PdSb₂ (space group Pnnm) was studied in HSEsol, where its N(E) within ~0.2 eV of EF equals 0.308 states/eV per atom. Ga₂AlN₃ (space group I4̄m2) (under an applied pressure of 7.5 GPa) was studied in HSE06 hybrid DFT, where its calculated minimum vertical band gap equals 4.037 eV. Experimentally, Ga2AlN3 (alloy, P63mc) has a band gap of 4.09 eV (film, photoluminescence peak). Mg₄SSe₂Te (space group C2/m) was studied in r2SCAN meta-GGA, where its E_f equals -1.36 eV atom⁻¹. Within DFT (PBEsol), Au4Te2SeS (space group Cm) is found to have a N(E) within ~0.4 eV of EF of 0.307 states/eV per atom, a VRH shear modulus G of 10.38 GPa, a polycrystalline Young's modulus (Hill) of 29.07 GPa, a largest normal-mode wavenumber at the simulation cell's Brillouin-zone center of 257.9 cm⁻¹, a ΔH_mix relative to Au₂TeS (Cmc21) and Au₂TeSe (Cmc21) of 3.996 meV/atom and a Voigt-Reuss-Hill Poisson ratio ν_VRH of 0.401. Ba₂HgO₃ (space group R3̄m) was studied in r2SCAN meta-GGA, where its harmonic average of the effective mass of holes over crystal directions equals 1.888 m₀. Within DFT (PBEsol), BeZn₄Se₃Te₂ (space group Imm2) is found to have an E_f of -0.53 eV atom⁻¹. Within r2SCAN meta-GGA, Co₂TiAl (space group P4/mmm) is found to have a N(E) within ~0.2 eV of EF of 0.299 states/eV per atom, a ⟨vF⟩ of 4.594 10⁵ m/s, a spin polarization around the Fermi energy of 94.86 % and a maximum local spin moment of 0.886 μB. In the lab, Co2TiAl (Fm-3m) shows an ordered moment of 0.35 μB (for Co). Within GW (G₀W₀@r2SCAN), Ba₂Ca₂SiGeSe₈ (space group Pm) (in the Ba₂Ca₂SiGeS₈ lattice) is found to have a calculated minimum vertical band gap of 3.147 eV. Within N12-SX, wurtzite BeTe (space group P6₃mc) (biaxial ε∥ = +1.2%, (0001) plane) is found to have a calculated minimum vertical band gap of 3.330 eV. As measured, unstrained BeTe (F-43m) has a smallest direct gap of 4.2 eV. TaPtS₃Se (space group P3m1) was studied in rVV10, where its E_f equals -0.69 eV atom⁻¹. Within HSE06 hybrid DFT, SrCa₃Te₂S₂ (space group Cmmm) is found to have a calculated minimum vertical band gap of 2.731 eV. Within HSE06 hybrid DFT, SiSe2 (space group P6322) is found to have a calculated bandgap of 1.06 eV. Experimentally, SiSe2 (phase not stated) has a band gap of 2.4 eV. Ta3Ir2In3 (space group P-62m) was studied in vdW-DF-cx, where its N(E) within ~0.2 eV of EF equals 0.551 states/eV per atom. ordered In₀.₂Ga₀.₈As (space group I4̄m2) was studied in vdW-DF-cx, where its E_f equals -0.26 eV atom⁻¹. VPdAl₂ (space group P4/mmm) was studied in PET-MAD-S 1.6 (machine-learned potential), where its second-order elastic constant C44 equals 105.8 GPa, its Voigt-Reuss-Hill Poisson ratio ν_VRH equals 0.297, its longitudinal wave speed cL in a polycrystal equals 6.242 km/s, its polycrystalline transverse sound velocity equals 3.355 km/s and its Debye temperature ΘD from the average sound velocity equals 460.6 K. Within HSE06 hybrid DFT, TaGe (space group Fm-3m) is found to have an E_f of 0.06 eV atom⁻¹.